DFT (LDA) run on PbGeSTe (Cm) finished: volume = 25.2 Å³/atom
PET-OMat-S (machine-learned potential) run on LaLuO3 (Pnma), -1% uniaxial strain along [100] finished: volume = 14.6 Å³/atom
TM run on ZrTiAg (I4mm) finished: volume = 18.9 Å³/atom
rigid-ion Morse (force field) run on Cu2O (Fd-3m) finished: volume = 26.1 Å³/atom [expt.: Cu2O (Pn-3m): volume = 12.97 Å³/atom (diffraction)]